First-principles data

Within r2SCAN, Rh$_2$ZrSi in Cmcm is found to have a volume per atom of 15 Å3/atom.

Within r2SCAN, BaPd$_2$In in Pnma is found to have a volume per atom of 25 Å3/atom.

Within r2SCAN+rVV10, BaPt$_4$Ge$_2$ in P4$_2$/mnm is found to have a volume per atom of 18 Å3/atom.

V in Im-3m (no spin) was studied in r2SCAN, where its volume per atom equals 13 Å3/atom. In the lab, V (Im-3m) shows a volume of 13.88 Å³/atom (diffraction).

Within LDA, HfZr$_2$N in Cmc2$_1$ is found to have a volume per atom of 17 Å3/atom.

Within r2SCANh, SrAg8Cd15Al8S32 in I-4 is found to have a volume per atom of 24 Å3/atom.

CuInTe2 in I-42d was studied in r2SCAN, where its volume per atom equals 30 Å3/atom. As measured, CuInTe2 (I-42d) has a volume of 29.33 Å³/atom (diffraction).

Within r2SCAN+D4, Ge$_2$Te$_3$ in C2/m is found to have a volume per atom of 36 Å3/atom.

Ag$_{17}$In$_9$ in Cm was studied in r2SCAN, where its volume per atom equals 19 Å3/atom.

LiCrSi$_2$O$_6$ pyroxene in C2/c was studied in r2SCAN+U, where its volume per atom equals 10 Å3/atom. As measured, it has a volume of 10.15 Å³/atom (335 K, diffraction).

Within r2SCAN, Sc$_2$Sb in P4/nmm is found to have a volume per atom of 23 Å3/atom. Measurements on it find a volume of 23.09 Å³/atom (293 K, diffraction).

Within r2SCAN, VAl in Cmmm (NM calculation) is found to have a volume per atom of 14 Å3/atom.